DFT results

We ran r2SCAN+D4 on triclinic Nb$_{5}$Sb$_{9}$Se$_{20}$ [P1, #1] and found that its shear modulus G is 11 GPa and its elastic modulus is 30 GPa. When hexagonal Zr$_{2}$Ni$_{3}$Pd$_{6}$Sn [P6$_{3}$/mmc, #194] is calculated with DFT (r2SCAN), the density is 10.31 g/cc, the decomposition energy ΔE$_{d}$ (compound minus competing phases) is 85 meV/atom, the E$_{coh}$ per atom is 4.97 eV per atom and the electronic DOS g(E$_{F}$) is 0.25 per eV per atom. We ran DFT (r2SCAN) on monoclinic Sr$_{2}$ScSbO$_{6}$ and found that its density is 5.58 g/cc, its decomposition energy ΔE$_{d}$ (compound minus competing phases) is -94 meV/atom and its E$_{coh}$ per atom is 5.69 eV per atom. Experiment gives Sr2ScSbO6 (tetragonal) a density of 5.49 g/cm³. When triclinic CaMg$_{2}$Mn$_{2}$(CN$_{2}$)$_{5}$ [P-1, #2] is calculated with r2SCAN+rVV10, the density is 2.87 g/cc, the decomposition energy ΔE$_{d}$ (compound minus competing phases) is 14 meV/atom and the E$_{coh}$ per atom is 5.62 eV per atom. We ran hybrid DFT (HSE06) on tetragonal tin(II) telluride [I4/m, #87] and found that its calculated minimum direct band gap is 0.24 eV. When SnTe (NaCl type, Fm-3m) is measured, the band gap is 0.18 eV (300 K). When rhombohedral Na$_{2}$Ba$_{3}$Ca$_{5}$B$_{6}$N$_{12}$ [R-3m, #166] is calculated with hybrid DFT (HSE06), the V/N is 15.5 Å3/atom. We ran r2SCAN+rVV10 on a neutral In vacancy defect (VIn) in tetragonal mercury indium selenide [I-42m, #121] (indium-rich environment) and found that its energy of formation is 3.98 eV. We ran DFT (r2SCAN) on orthorhombic Cs$_{3}$TlNi$_{2}$Te$_{4}$ [Cmcm, #63] and found that its magnetic moment is 0.00 μ_B/atom. We ran DFT (r2SCAN) on CaSO3 [P-3] and found that its E$_{form}$ is -2.35 eV per atom. In the lab, CaSO3 (phase not stated) shows a formation enthalpy of -2.396 eV/atom (298 K). We ran r2SCAN+rVV10 on orthorhombic Rb$_{2}$LuHfO$_{3}$N [Pnma, #62] and found that its V/N is 15.7 Å3/atom. When H at an interstitial site ($\mathrm{H_{i}}$) in tetragonal Ni$_{2}$RuPt [P4/mmm, #123] is calculated with DFT (r2SCAN), the single-atom hydrogen binding energy in the host is -0.21 eV, the ΔV$_{rel}$(H_i) is -1.6 Å3, the difference in total cell magnetic moment (with minus without one interstitial H atom) is -2.83 μB and the net moment loss −ΔM on addition of one H atom is 2.83 μB. We ran DFT (r2SCAN) on hexagonal ZnSc$_{4}$N$_{3}$ [P6$_{3}$/mmc, #194] and found that its density is 4.39 g/cc, its decomposition energy ΔE$_{d}$ (compound minus competing phases) is 68 meV/atom, its E$_{coh}$ per atom is 5.66 eV per atom and its electronic DOS g(E$_{F}$) is 0.38 per eV per atom. When Pr6Dy9H4O15F11 [Amm2] is calculated with hybrid DFT (HSE06) (remark: 4f levels left out), the calculated minimum direct band gap is 3.71 eV and the calculated band-gap energy (incl. SOC) is 3.69 eV. When rhombohedral WSb$_{6}$O$_{12}$ [R-3, #148] is calculated with hybrid DFT (HSE06), the calculated energy gap is 3.47 eV. When Li6Ta7N14 [R-3] is calculated with DFT (r2SCAN), the bulk modulus B is 138 GPa. We ran DFT (r2SCAN) on LuHf2Pt3Sn2Bi [P-4m2] and found that its V/N is 22.2 Å3/atom. When a substitutional P impurity at the S site (PS) in orthorhombic KCuZnTiSe$_{3}$S [Ama2, #40] is calculated with r2SCAN, against HSE06's band edges, the min(E$_{T}$ − E$_{V}$, E$_{C}$ − E$_{T}$) for the deepest defect level is 0.68 eV, the defect acceptor level above the valence band edge is 0.68 eV, the classical capture barrier is 0.79 eV and the acceptor-related emission peak energy is 1.27 eV. We ran r2SCAN+rVV10 on tetragonal Lu$_{2}$Pd(107) [I4/mmm, #139] and found that its workfunction is 3.37 eV. When Ca3PoO6 [R-3] is calculated with DFT (r2SCAN), the density is 4.74 g/cc, the decomposition energy ΔE$_{d}$ (compound minus competing phases) is -76 meV/atom and the E$_{coh}$ per atom is 4.93 eV per atom. When trigonal Y$_{4}$O$_{4}$NI [P-3m1, #164] is calculated with r2SCAN+rVV10, the bulk modulus B is 113 GPa. We ran HSEsol on tetragonal Ag$_{3}$Zn$_{8}$GaAl$_{4}$Te$_{16}$ [P-4m2, #115] and found that its calculated energy gap is 0.00 eV. When orthorhombic sodium dimolybdate [Cmce, #64] is calculated with DFT (r2SCAN), the magnetic moment is 0.00 μ_B/atom. We ran DFT (r2SCAN) on orthorhombic Ra$_{2}$BaLaPd$_{4}$ [Pmm2, #25] and found that its magnetic moment is 0.00 μ_B/atom. When Mo31Rh5Al4 [P4/mmm] is calculated with DFT (r2SCAN), the E$_{form}$ is -0.20 eV per atom. We ran r2SCAN+rVV10 on triclinic SnTaS$_{3}$ [P1, #1] and found that its E$_{form}$ is -0.92 eV per atom. When orthorhombic magnesium silicon nitride is calculated with hybrid DFT (HSE06), the calculated energy gap is 5.53 eV. Experiment gives it a band gap of 5.6 eV (wurtzite-type superstructure, orthorhombic, powder, X-ray absorption and emission spectroscopy). When trigonal Ir$_{2}$In$_{3}$ [P-3m1, #164] is calculated with r2SCAN+rVV10, the V/N is 19.2 Å3/atom. When tetragonal LaTiN$_{2}$(001) [P4/nmm, #129] is calculated with DFT-PBEsol, the surface energy σ is 1.43 J/m². When ReIr2Al4 [I41/amd] is calculated with revTPSS, the V/N is 13.7 Å3/atom. We ran DFT (r2SCAN) on a neutral O vacancy defect (VO) in orthorhombic TiSn$_{7}$O$_{16}$ [Immm, #71] and found that its change in net magnetic moment per vacancy is 0.00 μB. When Mo2NiB4 [Immm] is calculated with DFT (r2SCAN), the E$_{form}$ is -0.17 eV per atom. When M'-type thulium tantalate is calculated with DFT (r2SCAN), the shear modulus G is 78 GPa and the elastic modulus is 200 GPa.